DFT results

With DFT-PBEsol, we obtain for W₃MoO₁₂ (space group P4mm) a cell volume per atom of 13.9 Å³ per atom.
Calculations on Nb (space group Fm-3m) with DFT-PBE yield a cell volume per atom of 18.8 Å³ per atom. In experiments on Nb (Im-3m), the volume is 18.07 Å³/atom (diffraction).
Calculations on Ti₉Nb (space group P-6m2) (under an applied pressure of 5 GPa) with DFT-PBEsol yield a cell volume per atom of 16.1 Å³ per atom.
With PET-OMAD-S (machine-learned potential), we obtain for Sn5C3Ge2 (space group R3m) a cell volume per atom of 20.3 Å³ per atom.
With DFT-PBE, we obtain for SrZrPd₄Ga₄ (space group P4mm) a cell volume per atom of 18.9 Å³ per atom.
With Stillinger-Weber (force field), we obtain for Cd₃ZnS₃Se (space group P3m1) a cell volume per atom of 24.3 Å³ per atom.
With PET-OMAD-S (machine-learned potential), we obtain for Sn2GeSi (space group R3m) (at 0.5 GPa) a cell volume per atom of 27.4 Å³ per atom.
With DFT-PBE, we obtain for Ga₂Al₂BP₅ (space group R3m) (uniaxial strain ∥ [11-20]: -4.5%) a cell volume per atom of 18.6 Å³ per atom.
Calculations on Ni₄SiGeO₈ (space group F-43m) with DFT-PBE yield a cell volume per atom of 9.9 Å³ per atom.
With DFT-PBE, we obtain for InAlSb₂ (space group P3m1) a cell volume per atom of 33.2 Å³ per atom.
With DFT-PBEsol, we obtain for ScLuO3 (space group R-3c) a cell volume per atom of 12.9 Å³ per atom.
Calculations on Ga3SbAs2 (space group P3m1) with PBEsol+D3(BJ) yield a cell volume per atom of 24.4 Å³ per atom.
With DFT-PBEsol, we obtain for KMnH₃ (space group Pm-3m) a cell volume per atom of 11.0 Å³ per atom.
Calculations on Mo₄S₃Se₄Te (space group Cm) (uniaxial strain ∥ [010]: +1.6%) with PBE+D3(BJ) yield a cell volume per atom of 19.5 Å³ per atom.
Calculations on KAuBr2 (space group P-3m1) with DFT-PBE yield a cell volume per atom of 30.5 Å³ per atom.
With DFT-r2SCAN, we obtain for TiTaC2 (space group C2/m) (+2.25% uniaxial strain along [001]) a cell volume per atom of 10.8 Å³ per atom.